cubic KPdIn in #216, at 4.5 gigapascals; CHGNet 0.3.0 (machine-learned potential); mean atomic volume: 26 A^3/atom
trigonal W3MoSSe7 in #156; GFN1-xTB (tight binding); mean atomic volume: 19 A^3/atom
baddeleyite-type TiO2, (001) plane strained biaxially by +1.6%; GGA-PBE; theoretical band-gap energy: 2.3 eV; vs lab value: unstrained TiO2 (phase not stated): band gap 3.2 eV (pure)
LuGaAl2O6 in R3; revPBE+D3(BJ); min. optical phonon freq. at Γ (imag. as negative): 147.9 cm-1
CuZr in Pm-3m, +2% biaxial strain in the (111) plane; GGA-PBEsol; lattice parameter a: 3.250 Å; theoretical density: 7.492 g cm⁻³; average nearest-neighbor distance ⟨dNN⟩: 2.743 Å; min. Cu–1NN distance: 2.743 Å; d_max from Cu to its first coordination shell: 2.839 Å; εzz (z normal to the (111) plane): -1.856 %; vs lab value: unstrained CuZr (amorphous): density 7.3 g/cm³ (metallic glass); unstrained CuZr (CsCl type, Pm-3m): a = 3.262 Å
tetragonal Sc2AgCuCl8 in #81; GGA-PBE; direction-averaged hole mass mh (harmonic mean): 5.545 mₑ
hexagonal ZrCo6Ge6 in #191; SevenNet-0 (machine-learned potential); mean atomic volume: 13 A^3/atom; vs lab value: volume 13.32 Å³/atom (diffraction)
tetragonal BaSnTi2O6 in #123; GGA-PBE; theoretical band-gap energy: 1.4 eV